Simulation summary

Crystal  Space group  Case  measured  Method  Remark  Result
Mo₃WS₃Te₅  Pm  -  -  rev-vdW-DF2  doubtful  hole mass (harmonic mean over directions) 2.127 m_e
TiCrLiO₄  Imma  -  -  DFT (LDA)  -  calculated smallest direct gap 0.948 eV
Li₆S₂HI  C2  biaxial ε∥ = +3%, (001) plane  -  MACE-MPA-0 (machine-learned potential)  -  volume 19 Å³/atom
In7AlN8  Pm  -0.5% biaxial strain in the (001) plane  -  DFT-r2SCAN  -  volume 15 Å³/atom
GaAl5P3As3  P3m1  +2% biaxial strain in the (0001) plane, other dimensions held  -  DFT-PBEsol  -  lowest optical phonon at the zone centre (negative if imaginary) 49.01 cm⁻¹
Mn₂LiF₅  Cmcm  -  -  PBE+U  -  formation energy -3.0 eV/atom
Pb₂SbTaO₆  P4/mmm  -  -  DFT-PBE  -  calculated band gap 0.0 eV
InSbTe₃  -  two-dimensional (2D) nanosheet, in-plane strain: +1.6%, biaxial  -  DFT-PBE  -  calculated band gap 0.4 eV
ScYAl2N4  P4/mmm  -  -  PET-OMat-S (machine-learned potential)  -  lowest optical phonon at the zone centre (negative if imaginary) -260.2 cm⁻¹
Li2GdLaSi3  Cmcm  -  -  PBE+U  -  magnetic moment 1.0 μB/atom
NbN  P6₃mc  -  NbN (Fm-3m): volume = 10.57 Å³/atom (diffraction)  SevenNet-0 (machine-learned potential)  -  volume 13 Å³/atom
MoWSe₄  -  two-dimensional (2D) nanosheet, uniaxial strain εyy = +1.5%, y in-plane and ⊥ shortest lattice vector  -  DFT-PBE  -  ionization potential 5.3 eV